Formula, Symmetry, System, Method, Result, lab value
Hg3BeTe4, R3m, -, DFT-HSE06, calculated minimum direct energy gap 0.466 eV, -
In4AsSb3, I-42m, cell parameters taken from Ga4AsSb3, GW (G0W0@HSE06), calculated minimum direct energy gap 1.321 eV, -
LiScRhSb, F-43m, -, DFT (LDA), calculated minimum direct energy gap 1.193 eV, -
CaC2, I4/mmm, at 6 GPa, GW (G0W0@PBE), calculated minimum direct energy gap 3.794 eV, -
K2Ga3, I4/mmm, -, DFT-HSE06, calculated minimum direct energy gap 0.869 eV, -
Na2MgSnCl6, R3, -, DD-r2SCANH, calculated minimum direct energy gap 5.784 eV, -
GaInP2, P3m1, -, evGW0@PBEsol, calculated minimum direct energy gap 1.497 eV, "GaInP2 (alloy, F-43m): band gap = 1.9 eV (295 K)"
C36H32O4, P-1, -, PBEsol0, calculated minimum direct energy gap 4.995 eV, -
KAg3CdC6N6, P312, under biaxial strain of +1.5% in the (0001) plane, PBE0, calculated minimum direct energy gap 4.386 eV, -
Zn5STe4, Imm2, -, GW (G0W0@r2SCAN), calculated minimum direct energy gap 2.249 eV, -
SC16 GaAs, Pa-3, -, r2SCANh, calculated minimum direct energy gap 0.203 eV, "GaAs (sphalerite, F-43m): band gap = 1.42 eV (298 K)"
Ba5Se4Te, I4/m, -, DFT-HSE06, calculated minimum direct energy gap 2.773 eV; hole effective mass (harmonic mean over directions) 0.491 mₑ, -
Cu2CdSiSe3Te, Cm, -, DFT-HSE06, calculated minimum direct energy gap 1.410 eV; hole effective mass (harmonic mean over directions) 0.359 mₑ, -
LaSeBr, Pnma, cell parameters taken from LaSeCl, MN12-SX, calculated minimum direct energy gap 1.923 eV, -
C4H6I2N2Zn, Cmcm, -, sX-LDA, calculated minimum direct energy gap 4.656 eV, -
C7H4BrNO, P2_1, pressurized to 1 GPa, evGW0@r2SCAN, calculated minimum direct energy gap 5.294 eV, -